First-principles data

LaYAl2O6 (R32) by RPBE → computed band gap 4.59 eV
monoclinic ordered Sn₀.₂₅Ge₀.₇₅S₀.₂₅Se₀.₇₅ (Pm, no. 6), +3% strain applied along the [001] axis by rev-vdW-DF2 → hole mass (harmonic mean over directions) 0.286 m_e, energy relative to the unstrained cell 2.986 meV/atom, uniaxial stress, positive in tension 1.328 GPa
rutile-type SiO₂ by BKS (force field) → volume 7.6 Å³/atom; vs experiment: volume = 7.77 Å³/atom (300 K, diffraction)
tetragonal ordered In₀.₂₅Sc₀.₅Al₀.₂₅N (P-4m2, no. 115), (001)-plane biaxial strain: +1.5% by LDA (remark: doubtful) → hole mass (harmonic mean over directions) 9.335 m_e
rhombohedral Pb₃Ge₇ (R3m, no. 160) by PET-OMAD-S (machine-learned potential) → energy of formation 0.21 eV/atom
Li5BiO (F-43m) by PBE (remark: doubtful: it includes the strain energy of another functional's geometry) → energy of formation -0.88 eV/atom
rhombohedral ordered Hg₀.₅Zn₀.₅Se (R3m, no. 160), (11-20)-plane biaxial strain: +2.4% by PET-MAD-S 1.6 (machine-learned potential) → energy relative to the unstrained cell 8.746 meV/atom, mean in-plane stress, positive in tension 2.172 GPa
ZrRuCoSi2 (I-4m2) by PET-OMat-S (machine-learned potential) → shear modulus (Hill average) 87.93 GPa, Young's modulus (Hill average) 226.3 GPa, elastic constant C11 280.1 GPa, elastic constant C12 131.0 GPa, elastic constant C13 118.3 GPa, elastic constant C33 296.8 GPa